| compound | symmetry | case | functional | remark | result | experiment |
|---|---|---|---|---|---|---|
| GaGeRu4Zn2 | P4/mmm | - | GGA-PBEsol | - | elastic tensor component C33 308.8 GPa; elastic tensor component C44 131.1 GPa; isotropic Poisson ratio (VRH) 0.312; longitudinal sound velocity v_l (polycrystalline) 5.799 km s⁻¹; v_t (polycrystal) 3.032 km s⁻¹; Debye temperature from elastic wave velocities 426.8 K | - |
| RbN3 | R-3m | - | GGA-PBEsol | - | electron effective mass m* 0.97 mₑ | - |
| CuSbSnTe | R3m | - | PET-MAD-S 1.6 (machine-learned potential) | - | atomic volume 30.2 Å³ per atom | - |
| dimanganese boride | I4/mcm | lattice fixed to that of Co2B | MS1 | - | near-Fermi-level density of states (DOS, window half-width ≈ 0.2 eV) 0.993 states/eV per atom | - |
| Al2NP | P3m1 | +1% (0001) biaxial strain | r²SCAN | - | strain energy 2.008 meV/atom; mean biaxial stress (tension positive) 2.199 GPa | - |
| CuF2K | I-42d | - | HSE | - | lowest optical-branch frequency at the BZ center (negative for an imaginary mode) -138.8 cm-1 | - |
| CoNi4Pd3 | P4/mmm | - | WC | - | magnetic moment 0.69 μB per atom | - |
| NbMoSeTe3 | P3m1 | -1.5% biaxial strain in the (0001) plane | r2SCAN+rVV10 | doubtful: two programs disagree under rVV10 | near-Fermi-level density of states (DOS, window half-width ≈ 0.2 eV) 0.263 states/eV per atom | - |
| HgSeTe2Zn2 | P3m1 | - | Stillinger-Weber (force field) | - | atomic volume 27.9 Å³ per atom | - |
| BaSrBi2S5 | Cm | +3.6% shear strain between [100] and [010] | r²SCAN | - | static dielectric constant 53.4 | - |
| Au3Bi2CsRb2 | R-3m | - | LAK | - | formation energy from the elements -0.54 eV/atom | - |
| L12 CuPd3 | - | - | r2SCAN+SOC | - | atomic volume 14.1 Å³ per atom | - |
| GeNbTi | Pmm2 | - | SevenNet-0 (machine-learned potential) | - | compression modulus 169 GPa | - |
| GaHf2 | I4/mmm | - | DFT-LDA | - | computed E_g 0.00 eV | GaHf2 (C16 (Al2Cu type), I4/mcm): band gap 0 eV (a metal, no gap) |
| CdCuZn2 | P4/mmm | - | DFT-LDA | doubtful | avg. Fermi velocity v_F 12.22 10⁵ m/s | - |
| Ag2CrInO4 | C2/m | - | r²SCAN | not the ground state | compression modulus 142 GPa | - |
| IrPt2 | Immm | - | r2SCAN-L | - | atomic volume 15.3 Å³ per atom | - |
| Ba2Cu2CoO2S2 | I4/mmm | at 6 GPa | GGA-PBEsol | - | volumetric strain -5.910 % | - |
| Ba2Br2MgS2 | I4/mmm | - | PET-OMat-S+D3(BJ) (machine-learned potential) | - | formation energy from the elements -2.16 eV/atom | - |
| Al2C2Ca | P-3m1 | - | DFT-LDA | - | lowest optical-branch frequency at the BZ center (negative for an imaginary mode) 206.2 cm-1 | - |
| CuInPt2 | I4/mmm | - | PET-OMat-S (machine-learned potential) | - | lowest optical-branch frequency at the BZ center (negative for an imaginary mode) 88.73 cm-1 | - |
| Li2Na2SeTe | P4mm | - | PBEsol+SOC | - | formation energy from the elements -0.87 eV/atom | - |
| InAlSe2 | C2/c | - | HSE | - | atomic volume 28.0 Å³ per atom | - |
| KLa2NbO6 | C2/m | -1.5% (010) biaxial strain | r2SCAN+D3(BJ) | - | strain energy 4.913 meV/atom; mean biaxial stress (tension positive) -3.441 GPa | - |
| Al6CoCu5 | C2/m | - | r²SCAN | - | near-Fermi-level density of states (DOS, window half-width ≈ 0.4 eV) 0.221 states/eV per atom; ω_max(Γ) of the simulation cell 348.6 cm-1 | - |
| B3In2P5 | Imm2 | - | GGA-PBEsol | - | lowest optical-branch frequency at the BZ center (negative for an imaginary mode) 40.62 cm-1 | - |
| germanium carbide | R3m | - | r²SCAN | - | atomic volume 11.9 Å³ per atom | - |
| Mg5O6V | C2/m | - | GGA-PBEsol | - | lowest optical-branch frequency at the BZ center (negative for an imaginary mode) 263.8 cm-1 | - |
| phosphorus pentaselenide | Fdd2 | - | GGA-PBEsol | - | atomic volume 33.8 Å³ per atom | P2Se5 (P21/c): volume 26.97 Å³/atom (295 K, diffraction) |
| Ag2CuRu | P4mm | - | GGA-PBEsol | - | formation energy from the elements 0.32 eV/atom | - |
| Ge3S2Se | Cmcm | - | r2SCAN+rVV10 | doubtful: the gap is so narrow that the bands may be inverted | electron effective mass m* 0.13 mₑ | - |
| S4Se4Sn3Ta | P3m1 | - | rVV10 | - | near-Fermi-level density of states (DOS, window half-width ≈ 0.4 eV) 0.275 states/eV per atom | - |